DFT results

Au3Ni5 in I4/mmm, #139 by r2SCAN → total magnetic moment per atom 0.41 μB per atom
SnCoFeMn in F-43m, #216, uniaxial strain ε = -2.25% along [110] by LDA → total magnetic moment per atom 1.03 μB per atom [measured: unstrained SnCoFeMn (F-43m): saturation moment per atom 1.025 μB (5 K, SQUID-VSM magnetometry)]
Ba2VNbO6 in P4/mmm, -1.5% uniaxial strain along [001] by PBEsol → total magnetic moment per atom 0.15 μB per atom
ScFeS3 in Pm-3m by r2SCAN (remark: doubtful) → total magnetic moment per atom 0.57 μB per atom
CoRbPBr in Cc, #9 by revPBE → total magnetic moment per atom 0.50 μB per atom
Ni2SeO in P4/mmm, #123 by PBEsol → total magnetic moment per atom 0.14 μB per atom
Ni4LiNaO6 in P-3m1, #164 by PBEsol → total magnetic moment per atom 0.50 μB per atom
IrCoAl2 in P21 by LDA → total magnetic moment per atom 0.00 μB per atom
FeHfSr2O6 in P4/mmm, #123, cell parameters taken from Sr2RuFeO6 by PBEsol (remark: doubtful) → total magnetic moment per atom 0.27 μB per atom
MnTe in P6_3/mmc, #194, uniaxial strain ε = +1% along [11-20] by HSEsol (remark: not the ground state) → total magnetic moment per atom 2.31 μB per atom
β-FeB in Pnma, spins ferromagnetic by PW91 → total magnetic moment per atom 0.58 μB per atom [measured: FeB (Pnma): saturation moment per atom 0.549 μB (powder, magnetometry)]
GaTlNi2O5 in Cmcm, #63 by r2SCAN → total magnetic moment per atom 0.00 μB per atom
V4InTlO9 in C2/m, #12 by PBE+U → total magnetic moment per atom 0.27 μB per atom
CoPt3Ni2Si3 in I-4m2 by r2SCAN → total magnetic moment per atom 0.16 μB per atom
VSn3S8, sheet, +0.75% biaxial strain in its plane by PBEsol (remark: doubtful: the cells may be in different spin or electronic states, so their differences needn't come from the stated change) → total magnetic moment per atom 0.08 μB per atom
MnS in P6_3/mmc, #194, external pressure of 2.5 GPa by PBEsol → total magnetic moment per atom 0.00 μB per atom